At the rVV10 level, ordered Mo₀.₂₅W₀.₇₅S₂ (space group P6̄m2, No. 187) shows a lowest Γ-point phonon frequency excluding acoustic modes (imaginary reported as negative) of 121.4 cm-1.

At the rMGGAC level, GaAl2N3 (space group I-4m2) (-3% uniaxial strain along [001]) shows a calculated band-gap energy of 4.0 eV. Measurements on GaAl2N3 (alloy, P63mc) find a band gap of 4.87 eV (film, optical transmittance and reflectance).

At the DFT-LDA level, K2BeGeTe4 (space group I-4) shows a harmonic average of the effective mass of holes over crystal directions of 0.396 mₑ.

At the GGA-PBEsol level, Sc₂CSe (space group P6₃/mmc, No. 194) shows a stiffness matrix element C33 of 250.6 GPa, a stiffness matrix element C44 of 93.86 GPa, a Poisson's ratio (Hill) of 0.214, a longitudinal wave velocity of the polycrystalline aggregate of 7.155 km s⁻¹, a polycrystalline transverse sound velocity of 4.318 km s⁻¹ and a ΘD (elastic) of 565.7 K.

At the PET-OMat-S (machine-learned potential) level, MgZn4Se3Te2 (space group R3m) (-1% biaxial strain in the (0001) plane) (remark: without LO-TO splitting) shows a maximum zone-center phonon frequency (no LO-TO splitting) of 312 cm-1.

At the DFT-LDA level, Y3In (space group P4/mmm) shows an electronic density of states near the Fermi level (within about 0.2 eV) of 1.180 states/eV per atom and a mean Fermi speed of 2.302 10⁵ m/s.

At the GGA-PBEsol level, In₃Sc₂LaN₆ (space group P3m1, No. 156) shows a G_VRH of 88.77 GPa, a Young's modulus E in the Hill approximation of 227.6 GPa, a stiffness matrix element C11 of 305.5 GPa, a stiffness matrix element C12 of 112.9 GPa and a stiffness matrix element C13 of 99.62 GPa.

At the HSE12+SOC level, Ga₄ScLa (space group P6/mmm, No. 191) shows a calculated band-gap energy of 0.0 eV.